DFT results

BSe (R-3m) by r2SCAN → theoretical density 4.35 g/cm³, crystal binding energy relative to isolated atoms 4.58 eV/atom
Mn₂AlO₂(PO₄) (No. 5) by r2SCAN+U → theoretical density 3.68 g/cm³
Sr₂Pb (No. 62) by r2SCAN → cell volume per atom 39.1 Å3/atom; vs experiment: volume 38.47 Å³/atom (diffraction)
H3PO2 (P21) by HSE06 → computed minimum direct band gap 7.29 eV